{"compound": "Ta₄Cu₃", "space_group": "P6/mmm", "method": "PBEsol", "incompressibility [GPa]": 204}
{"compound": "TaTiW₂", "space_group": "Fm3̄m", "method": "mBEEF", "mean atomic volume [A^3/atom]": 16}
{"compound": "MgTe", "space_group": "R3̄m", "system": "+1% biaxial strain in the (0001) plane, other dimensions held", "method": "rev-vdW-DF2", "calculated direct gap Eg,dir [eV]": 1.954, "measured": "unstrained MgTe (F-43m): band gap = 3.6 eV"}
{"compound": "Mo₂AuC", "space_group": "R3̄m", "method": "WC", "calculated energy band gap [eV]": 0.0}
{"compound": "ZnGeO₃", "space_group": "Amm2", "system": "+0.8% uniaxial strain along [010]", "method": "PBEsol", "lowest zone-center optical phonon frequency (negative if imaginary) [cm-1]": 55.80, "average ε∞": 3.438, "isotropically averaged refractive index n(λ → ∞)": 1.854}
{"compound": "NiPtBr₆", "space_group": "R3̄", "method": "PBEsol", "remark": "not the ground state", "mean atomic volume [A^3/atom]": 24}
{"compound": "La₂Co₂PbSi", "space_group": "P4mm", "method": "r2SCAN", "remark": "without LO-TO splitting", "highest-frequency Γ mode without LO–TO splitting [cm-1]": 266}
{"compound": "3R beta-CuCNS", "space_group": "R3m", "system": "+2% uniaxial strain along [11-20]", "method": "r2SCAN", "mean atomic volume [A^3/atom]": 17, "measured": "unstrained CuCNS (Pbca): volume = 16.53 Å³/atom (diffraction)"}
{"compound": "TiV₂Ga₃", "space_group": "Cmmm", "system": "+2.4% uniaxial strain along [010]", "method": "MS-PBEl", "electronic DOS in a window of about ±0.2 eV centered on the Fermi energy [states/eV per atom]": 0.502, "strain-induced change in total energy [meV/atom]": 3.135, "uniaxial stress σ (positive in tension) [GPa]": 2.630}
{"compound": "laitakarite (Bi₄Se₃)", "system": "-4.5% uniaxial strain along [1-100]", "method": "vdW-DF-cx", "strain-induced change in total energy [meV/atom]": 7.158, "uniaxial stress σ (positive in tension) [GPa]": -1.754}
{"compound": "Ba₃Be₃As₂PH₃", "space_group": "R3", "method": "r2SCAN", "mean atomic volume [A^3/atom]": 18}
{"compound": "rutile NbO2", "space_group": "P42/mnm", "method": "LDA+U", "mean atomic volume [A^3/atom]": 12, "measured": "NbO2 (I41/a): volume = 11.68 Å³/atom (diffraction)"}